DFT results

- CuSr2O2I2, isolated sheet, +1% biaxial strain in its plane: PBE+D3(BJ) energy relative to the unstrained cell 1.953 meV/atom, mean in-plane stress, positive in tension 1.300 N/m
- LaGdO3 [P3m1]: HSE03 (remark: doubtful: the k-points may have missed a band edge, or a crossing of bands) calculated band gap 5.3 eV
- PbCdGeS4 [I-4]: GLLB-SC hole mass (harmonic mean over directions) 0.981 m_e
- perovskite CaCsF3: PBE+SOC formation energy -3.7 eV per atom
- In3ScO6 [R3, No. 146], +1.6% biaxial strain in the (0001) plane: PBE (remark: doubtful) hole mass (harmonic mean over directions) 2.310 m_e
- MoSSe, isolated sheet: PBE+rVV10L (remark: doubtful) ionization energy 5.3 eV
- NiTi2 [I4/mcm, No. 140]: r2SCAN calculated band gap 0.0 eV
- LuYO3 [R32, No. 155]: MACE-MPA-0+D3(BJ) (machine-learned potential) (remark: without LO-TO splitting) highest zone-center phonon 588 cm⁻¹
- alpha′-CoFe: LDA bulk modulus 247 GPa; vs measured: bulk modulus 188 GPa (300 K)
- KLaSiS4 [P21/m], -0.5% uniaxial strain along [100]: r2SCAN calculated band gap 3.1 eV
- Al4P2AsSb [R3m, No. 160]: r²SCAN+SOC shear modulus (Hill average) 43.78 GPa, Young's modulus (Hill average) 110.0 GPa, elastic constant C11 140.5 GPa, elastic constant C12 44.93 GPa, elastic constant C13 37.53 GPa
- ScGe2TaO6 [Pmm2, No. 25]: HSE06 calculated band gap 2.5 eV
- SnZnO2 [P4mm, No. 99]: r²SCAN+rVV10 calculated smallest direct gap 2.005 eV
- ordered In0.75Ga0.25As [R3m, No. 160]: HSE06+D3(BJ)-ATM calculated smallest direct gap 0.349 eV; vs measured: In0.75Ga0.25As (alloy, F-43m): band gap 0.57 eV (12 K, band-to-band photoluminescence peak)
- AcN [P63mc, No. 186]: PBEsol (remark: without LO-TO splitting) highest zone-center phonon 383 cm⁻¹
- ordered Ta0.5Nb0.5B [P21/m, No. 11], P21/m order with 40% unlike pairs: PBEsol volume 11 Å³ per atom
- SnNbSe2Te2 [P2/m, No. 10]: PBE+D3(BJ) shortest distance from Te to its first shell of neighbours 2.812 Å, longest distance from Te to its first shell of neighbours 2.981 Å
- Sn3Ag2Au3Pd4 [P-3m1, No. 164], +1.2% biaxial strain in the (11-20) plane: r2SCAN density of states within about 0.4 eV of the Fermi level 0.380 states/eV per atom, energy relative to the unstrained cell 1.751 meV/atom, mean in-plane stress, positive in tension 1.318 GPa
- NiCl2, isolated sheet, +2.4% biaxial strain in its plane: PBE calculated band gap 1.3 eV
- ordered AlSe0.625S0.375 [Pm, No. 6]: r²SCAN+rVV10 (remark: doubtful: it includes the strain energy of another functional's geometry) formation energy -0.9 eV per atom
- Heusler-type Mn3Si: PBE (remark: doubtful) magnetic moment 0.3 μB per atom
- Al4ZnPt [I422, No. 97], +1.6% uniaxial strain along [001]: LDA density of states within about 0.2 eV of the Fermi level 0.355 states/eV per atom, energy relative to the unstrained cell 1.905 meV/atom, uniaxial stress, positive in tension 2.397 GPa
- SnHfS4 [P-3m1, No. 164], -1% uniaxial strain along [11-20]: PBE+D3(BJ) calculated band gap 0.9 eV
- GeSi11 [Pmm2, No. 25], +1% uniaxial strain along [010]: PBEsol volume 20 Å³ per atom
- Cr2Bi2O7 [Fd-3m, No. 227]: r2SCAN magnetic moment 0.7 μB per atom
- rock salt MgS [Fm-3m, No. 225], +2.25% biaxial strain in the (111) plane: PBE calculated band gap 2.5 eV
- CoRhFe2 [Cmcm, No. 63], +1.5% biaxial strain in the (001) plane: PBE (remark: doubtful) energy relative to the unstrained cell 5.514 meV/atom
- L12 Co3Ta [Pm-3m, No. 221], at 4.5 GPa: PET-MAD-S 1.6 (machine-learned potential) volume 11 Å³ per atom; vs measured: Co3Ta (Pm-3m) at ambient pressure: volume 12.36 Å³/atom (diffraction)
- Zr2GeSiO8 [I-4], +1.5% biaxial strain in the (110) plane: PBE volume 11 Å³ per atom
- ordered Ga0.5Al0.5As [P3m1, No. 156], P3m1 order with 33% unlike pairs: LDA (remark: doubtful: it includes the strain energy of another functional's geometry) energy relative to the P3m1 order with 17% unlike pairs 1.024 meV/atom
- VSeTe, isolated sheet, +2% uniaxial strain along a shortest lattice vector: PBE largest spin moment on one atom 1.071 μB, energy relative to the unstrained cell 2.615 meV/atom, uniaxial stress, positive in tension 1.219 N/m
- AlN [F-43m, No. 216]: AM05 longitudinal speed of sound in a polycrystal 10.54 km/s, transverse speed of sound in a polycrystal 6.066 km/s, elastic Debye temperature 916.4 K; vs measured: AlN (P63mc): transverse speed of sound 6.4 km/s (from the single-crystal elastic constants); AlN (wurtzite, P63mc): longitudinal speed of sound 11354 m/s, or 11.354 km/s, Debye temperature 962 K (for T < 300 K)